Experiment gives ZrFe2 (Fd-3m) a volume of 14.83 Å³/atom (diffraction). According to vdW-DF3-opt2, C15 ZrFe2 has an average volume per atom of 14 Å^3/atom.
In the lab, NdB6 (Pm-3m) shows a C44 of 59 GPa (single crystal, 200 K, ultrasonic). According to r²SCAN, cubic NdB6 (neodymium hexaboride) [Pm-3m, #221] has a single-crystal elastic constant C33 of 486 GPa, a single-crystal elastic constant C44 of 72.7 GPa and a single-crystal elastic constant C66 of 72.7 GPa.
At the PET-OMATPES (a learned potential that was trained on r2SCAN), at its own relaxed structure and not DFT's level, L21 Ru2MnGe shows an E_f of -0.4 eV per atom.
At the B3LYP level, B2 CoAl [Pm-3m] (remark: in its own antiferromagnetic order) shows a total magnetic moment per atom of 0.0 μB per atom.
In the lab, Cd2SiO4 (Fddd) shows a bulk modulus of 119.2 GPa (single crystal, 298 K, single-crystal X-ray diffraction in a diamond-anvil cell to 9.51 GPa). According to GGA-PBEsol, thenardite-type cadmium orthosilicate has an incompressibility of 124 GPa.
When FeNi3 (Pm-3m) is measured, the ordered moment is 2.97 μB (for Fe, neutron diffraction) and the ordered moment is 0.65 μB (for Ni, neutron diffraction). At the rev-vdW-DF2 level, L12 FeNi3 [Pm-3m] shows a spin moment at the Fe site of 2.87 μB and a spin moment at the Ni site of 0.67 μB.
Experimentally, Zr3Au (Pm-3n) has a volume of 20.64 Å³/atom (diffraction). According to PET-OMat (a learned potential that was trained on PBE), at its own relaxed structure and not DFT's, A15 Zr3Au [Pm-3n, #223] has an average volume per atom of 21 Å^3/atom.
According to vdW-DF-cx, rhombohedral Bi2MnTe4 (manganese bismuth telluride) [R-3m, #166] (remark: without LO-TO splitting) has a highest optical phonon frequency at Γ of 150 cm-1.
Experiment gives KF (Fm-3m) a static permittivity of 5.46 (tabulated). At the r2SCAN+D4 level, KF [Fm-3m] shows a static εr of 5.
Experiment gives CeIr2 (Fd-3m) a = 7.571 Å (C15 Cu2Mg type). At the PBE0 level, C15 Laves phase CeIr2 shows an a-axis lattice constant of 7.636 Å.
According to r2SCAN0, NaVSi2O6 [C2/c] has a computed smallest direct gap of 4.78 eV.
In the lab, TiPd (Pm-3m) shows a volume of 16.08 Å³/atom (diffraction). According to rVV10, B19 TiPd has an average volume per atom of 16 Å^3/atom.
Experimentally, Mg3Sb2 (P-3m1) has a band gap of 0.82 eV (0 K). At the G₀W₀@PBE level, α-magnesium antimonide (geometry optimized at the r²SCAN+rVV10 level) shows a computed band gap Eg of 0.7 eV.
Experimentally, RbPb2Br5 (I4/mcm) has a volume of 32.05 Å³/atom (diffraction). According to revPBE+D3, RbPb2Br5 [I4/mcm] has an average volume per atom of 32 Å^3/atom.
At the LAK level, orthorhombic sodium fluoroborate shows a computed band gap Eg of 9.0 eV.
When BeO (P63mc) is measured, the shear modulus is 143 GPa (ceramic, not fully dense, 2.84 g/cm3, ultrasonic velocity), the Young's modulus is 400 GPa (ceramic, hot-pressed), the Poisson's ratio is 0.201 (isotropic average of measured elastic constants), the C11 is 460.6 GPa (wurtzite, single crystal, 298 K, adiabatic), the C12 is 126.5 GPa (single crystal, 300 K) and the C13 is 88.5 GPa (hexagonal). According to r²SCAN, wurtzite beryllia has an effective isotropic shear modulus μ of 165 GPa, an orientation-averaged Young's modulus of 396 GPa, an isotropic Poisson's ratio of 0.200, a single-crystal elastic constant C11 of 455 GPa, a single-crystal elastic constant C12 of 120 GPa and a single-crystal elastic constant C13 of 85.2 GPa.